Computed values

At the r²SCAN+rVV10 level, HgI2 (P-3m1) shows a volume per atom of 36.2 A^3/atom. In the lab, HgI2 (P42/nmc) shows a volume of 39.67 Å³/atom (200 K, diffraction). According to HSE06+D3, Zn₂P₂Se₆ (R3̄) has a theoretical bandgap energy of 2.37 eV.